Simulation summary

formula & space group & system & theory & calculated bandgap energy [eV] & experiment \\
\hline
ZrPd2Si2 & Cmc21 & (010) surface, 11.2 Å film & DFT (r2SCAN) & 0.00 & - \\
SnO$_2$ (stannic oxide) & No. 62 & (100) surface, 9.2 Å thick film & HISS & 2.66 & bulk SnO2 (rutile, P42/mnm): band gap 3.54 eV (298 K, direct) \\
(100)-oriented LiAg$_3$Cl$_4$ surface & No. 121 & 8.7 Å thick film & HISS+SOC & 4.05 & - \\
LaY$_2$Ga$_3$N$_6$ & No. 5 & - & LAK & 3.12 & - \\
TaNb$_3$S$_8$ & No. 71 & - & hybrid DFT (HSE06) & 0.00 & - \\
Ge$_3$C$_5$ & No. 8 & - & DFT (LDA) & 0.95 & - \\
Fe5Co3Pd2 & P4/mmm & - & PBEsol+DMFT & 0.00 & - \\
Ta$_2$TeSe$_2$ & No. 6 & - & hybrid DFT (HSE06) & 0.00 & - \\
(010)-oriented Sc$_4$NS surface & No. 12 & 5.0 Å thick film & DFT (LDA) & 0.00 & - \\
(100)-oriented FePt$_2$Ni$_8$ surface & No. 12 & 18.5 Å thick film & HISS & 0.00 & - \\
(11$\bar{2}$0)-oriented Cd$_3$ZnS$_3$Te surface & No. 160 & 4.1 Å thick film & hybrid DFT (HSE06) & 1.71 & - \\
K2HgSeTe & P21/m & (010) surface, 9.1 Å film & HISS+SOC & 2.74 & - \\
(110)-oriented CaRhN surface & No. 123 & 12.6 Å thick film & hybrid DFT (HSE06) & 0.00 & - \\
BaMgO$_2$ & No. 129 & - & r2SCAN+D4 & 3.19 & - \\
Tl$_2$CdGeSe$_4$ & No. 121 & - & rev-vdW-DF2 & 0.61 & band gap 1.52 eV (polycrystal, 300 K, optical absorption) \\
(110)-oriented Rb$_2$MgCdF$_6$ surface & No. 225 & 9.0 Å thick film & DFT (r2SCAN) & 3.38 & - \\
MoRh$_2$Zn & No. 123 & - & DFT (r2SCAN) & 0.00 & - \\
(10$\bar{1}$0)-oriented Sc$_3$NiAl$_3$Si$_2$ surface & No. 189 & 17.0 Å thick film & DFT-PBEsol & 0.00 & - \\
Rb$_3$AuSn$_4$ & No. 59 & - & DFT (r2SCAN) & 0.79 & - \\
MgSn$_4$ZnO$_6$ & No. 8 & 2D sheet, number of layers: 1 & DFT (LDA) & 2.29 & - \\
(010)-oriented Ba$_2$ZnNAs surface & No. 11 & 6.2 Å thick film & hybrid DFT (HSE06) & 0.76 & - \\
Br$_2$ICl & No. 12 & - & DD-PBE0 & 2.02 & - \\
(100)-oriented MgCd$_4$S$_3$Te$_2$ surface & No. 119 & 6.5 Å thick film & r2SCAN+D3(BJ)-ATM & 1.62 & - \\
AgGaTe$_2$ (silver gallium ditelluride) & No. 14 & - & hybrid DFT (HSE06) & 1.31 & AgGaTe2 (chalcopyrite, I-42d): band gap 1.32 eV (300 K) \\